r2SCAN+rVV10 gives a neutral vacancy on the S sublattice (V_S) (site 1 of 3) in PtS3SeTi [No. 8] (36 atoms/cell) a computed largest E_g near the Fermi energy of 0.416 eV and a computed gap between the highest occupied and lowest unoccupied levels of 0.416 eV.
DFT-HSE06 gives Cl on the O site (Cl_O) in IrO6Sr4 [No. 167] (doped with 8.33% chlorine) a computed largest E_g near the Fermi energy of 1.861 eV, a computed gap between the highest occupied and lowest unoccupied levels of 1.494 eV, a net spin magnetic moment per cell of 1 μB and a maximum local spin moment of 0.561 μB.
HISS gives triclinic silver dimolybdate (remark: doubtful: the cell isn't fully relaxed) a computed largest E_g near the Fermi energy of 4.157 eV and a computed gap between the highest occupied and lowest unoccupied levels of 4.157 eV. When Ag2Mo2O7 (P-1) is measured, the band gap is 2.63 eV (diffuse reflectance).
HSE12s predicts that CdZnSSe [P-4m2] has a computed largest E_g near the Fermi energy of 2.195 eV and a computed gap between the highest occupied and lowest unoccupied levels of 2.195 eV. Experimentally, Cd0.5Zn0.5S0.5Se0.5 (wurtzite, P63mc) has a band gap of 2.43 eV (film, 300 K, optical transmission).
DFT (LDA) predicts that neutral Al on the As site (Al_As) in Al2AsGa2P3 [No. 35] (32 atoms/cell) (remark: doubtful: the moment doesn't fit the electron count, so bands are partly filled on this k-mesh) has a computed largest E_g near the Fermi energy of 0.200 eV and a computed gap between the highest occupied and lowest unoccupied levels of 0.000 eV.
HISS predicts that Ag on the Cu site (Ag_Cu) in CuInMg2S4 [No. 121] (on 1 of 4 sublattice sites) has a computed largest E_g near the Fermi energy of 3.002 eV and a computed gap between the highest occupied and lowest unoccupied levels of 3.002 eV.
DFT-HSE06 gives Al5As2InSb4 [No. 156] a computed largest E_g near the Fermi energy of 0.584 eV and a computed gap between the highest occupied and lowest unoccupied levels of 0.584 eV.
DFT-HSE06 gives As on the O site (As_O) (site 3 of 4) in Ba4O10Ti3 [No. 42] (on 1 of 20 sublattice sites) a computed largest E_g near the Fermi energy of 1.140 eV and a computed gap between the highest occupied and lowest unoccupied levels of 0.000 eV.
DFT-r2SCAN gives Ga on the Cd site (Ga_Cd) in CdS3Zn2 [No. 44] (on 1 of 5 sublattice sites) a computed largest E_g near the Fermi energy of 1.912 eV and a computed gap between the highest occupied and lowest unoccupied levels of 0.000 eV.
DFT-PBEsol predicts that In on the Ti site (In_Ti) (site 2 of 2) in O8Sr2Ti3 [No. 12] (on 1 of 6 sublattice sites) has a computed largest E_g near the Fermi energy of 2.836 eV and a computed gap between the highest occupied and lowest unoccupied levels of 0.000 eV.
HISS predicts that a neutral I-on-Br antisite in Cs2PdI2Br4 [I4/mmm] (36-atom cell) has a computed largest E_g near the Fermi energy of 1.668 eV and a computed gap between the highest occupied and lowest unoccupied levels of 1.668 eV.
DFT-HSE06 predicts that Si on the Ga site (Si_Ga) (site 1 of 2) in Al5As8Ga3 [No. 25] (on 1 of 6 sublattice sites) has a computed largest E_g near the Fermi energy of 1.629 eV and a computed gap between the highest occupied and lowest unoccupied levels of 0.000 eV.
mTASK predicts that FHNiO [No. 160] has a computed largest E_g near the Fermi energy of 3.562 eV and a computed gap between the highest occupied and lowest unoccupied levels of 3.562 eV.
DFT-HSE06 gives Al on the Si site (Al_Si) (site 2 of 2) in Mg3N8Si3Y2 [No. 6] (on 1 of 6 sublattice sites) a computed largest E_g near the Fermi energy of 2.258 eV, a computed gap between the highest occupied and lowest unoccupied levels of 0.000 eV, a net spin magnetic moment per cell of 1 μB and a maximum local spin moment of 0.346 μB.
DFT-HSE06 gives Br on the Se site (Br_Se) in KLi2SbSe4 [No. 121] (on 1 of 16 sublattice sites) (remark: doubtful) a computed largest E_g near the Fermi energy of 0.768 eV.
ωB97X gives a neutral vacancy on the H sublattice (V_H) in H2KN [No. 18] (32 atoms/cell) a computed largest E_g near the Fermi energy of 7.820 eV, a computed gap between the highest occupied and lowest unoccupied levels of 7.820 eV, a net spin magnetic moment per cell of 1 μB and a maximum local spin moment of 0.620 μB.
AK13 predicts that S on the O site (S_O) (site 2 of 2) in magnesium tantalate [No. 136] (on 1 of 24 sublattice sites) has a computed largest E_g near the Fermi energy of 2.621 eV and a computed gap between the highest occupied and lowest unoccupied levels of 2.621 eV. Experimentally, MgTa2O6 (P42/mnm) has an optical gap of 4.28 eV (at an unstated temperature, from the absorption edge in transmission, on a single crystal).
BEEF-vdW gives As on the O site (As_O) in anticotunnite lithia (on 1 of 16 sublattice sites) a computed largest E_g near the Fermi energy of 3.638 eV and a computed gap between the highest occupied and lowest unoccupied levels of 0.541 eV. Measurements on undoped Li2O (Fm-3m) find a band gap of 8.0 eV.
HISS predicts that a neutral Si-on-Ge antisite (6-fold site) in SnGe3Si2N8 [C2/m] (28-atom cell) has a computed largest E_g near the Fermi energy of 3.859 eV and a computed gap between the highest occupied and lowest unoccupied levels of 3.859 eV.
DFT-r2SCAN predicts that Si on the Al site (Si_Al) in cesium pentafluoroaluminate [No. 123] (on 1 of 4 sublattice sites) has a computed largest E_g near the Fermi energy of 6.148 eV and a computed gap between the highest occupied and lowest unoccupied levels of 0.000 eV.
DFT-r2SCAN gives Cd on the Al site (Cd_Al) in Al2AsIn2P3 [No. 35] (on 1 of 8 sublattice sites) a computed largest E_g near the Fermi energy of 1.622 eV and a computed gap between the highest occupied and lowest unoccupied levels of 0.000 eV.
DD-RSH-CAM gives Te substituting for S in CuCNS [P63mc] (1 in 8) a computed largest E_g near the Fermi energy of 4.010 eV and a computed gap between the highest occupied and lowest unoccupied levels of 4.010 eV. In the lab, undoped CuCNS (P63mc) shows a band gap of 3.6 eV.
DFT-HSE06 gives a neutral Po-on-Be antisite in zinc-blende BePo [F-43m] (32-atom cell) a computed largest E_g near the Fermi energy of 1.307 eV and a computed gap between the highest occupied and lowest unoccupied levels of 0.000 eV.
DFT-HSE06 gives a neutral Mg vacancy in MgCd2ZnTe4 [Pmm2] (32-atom cell) a computed largest E_g near the Fermi energy of 1.630 eV, a net spin magnetic moment per cell of 2 μB and a maximum local spin moment of 0.223 μB.